- ZnTe in F-43m: HSE06@PBE calculated E_gap 1.92 eV; vs measured: band gap 2.26 eV (bulk)
- Ca3Ag8 in Im-3m: HSE06 hybrid DFT calculated E_gap 0.00 eV
- Hf3ZrO8 in P-4m2, -1% biaxial strain in the (100) plane: DFT (PBEsol) calculated E_gap 4.14 eV
- AuLaO2 in #187: HSE06 hybrid DFT calculated E_gap 0.00 eV
- spinel magnesium thiochromite, pressurized to 5 GPa: AM05 calculated E_gap 0.48 eV
- Na2K2H4SeS3 in #8, shear strain of +2.25% between the [100] and [010] directions: r2SCAN meta-GGA calculated E_gap 3.48 eV
- SnSi5C6 in #156: HSE06@PBE calculated E_gap 1.57 eV
- hafnium silicate in #65, pressurized to 1.5 GPa: DFT (PBE) calculated E_gap 1.95 eV; vs measured: HfSiO4 (amorphous) at ambient pressure: band gap 6.0 eV
- NaBH8O7 in #2, +2% (001) biaxial strain: HSE06@PBE calculated E_gap 6.26 eV
- Ti3HfSi4 in #11, +3% (001) biaxial strain: r2SCAN+rVV10 calculated E_gap 0.00 eV
- In2Ni4MnLu in #166: DFT (PBE) calculated E_gap 0.00 eV
- HfGe5N8 in #166: PBE0 calculated E_gap 3.22 eV
- WSSe in #164, -1.2% (0001) biaxial strain: GW (G0W0 from PBE) (remark: doubtful) calculated E_gap 1.38 eV; vs measured: WSSe (P3m1): optical gap 1.9 eV (film, 1 layer, 0 K, photoluminescence)
- V2YLaO6 in #164, magnetic ordering: ferromagnetic: r2SCAN meta-GGA calculated E_gap 0.00 eV
- BaSrTi2O6 in P4/mmm, +3.6% biaxial strain in the (110) plane: r2SCAN+rVV10 calculated E_gap 2.02 eV; vs measured: Ba0.5Sr0.5TiO3 (alloy, Pm-3m): optical gap 3.96 eV (film)
- Al3Ru2Ti3 in #25, ε_[100] = -1.6%, uniaxial: r2SCAN meta-GGA calculated E_gap 0.00 eV
- cubic strontium zirconate in #221, pressurized to 7.5 GPa: PBE0@PBE calculated E_gap 5.98 eV
- Sn2ZnCdO6 in #146, ε = -1.5% along [11-20], all other strain components zero: r2SCAN meta-GGA calculated E_gap 2.01 eV
- SrNa2SiS4 in #112: DFT (PBEsol) calculated E_gap 2.09 eV; vs measured: SrNa2SiS4 (trigonal): band gap 3.87 eV
- aluminum phosphide in #216, using the AlAs cell parameters: PBE+D3(BJ)+SOC calculated E_gap 1.81 eV; vs measured: unstrained AlP (F-43m): band gap 2.45 eV (300 K, indirect)
- SnSiO4 in #30: r2SCAN meta-GGA calculated E_gap 2.77 eV
- InScO3 in #155: r2SCAN meta-GGA calculated E_gap 3.51 eV
- SiZrO4 in I-4m2: PBE0@PBE calculated E_gap 5.96 eV; vs measured: SiZrO4 (phase not stated): band gap 6.5 eV
- GaBN2 in #156: DFT-LDA calculated E_gap 3.39 eV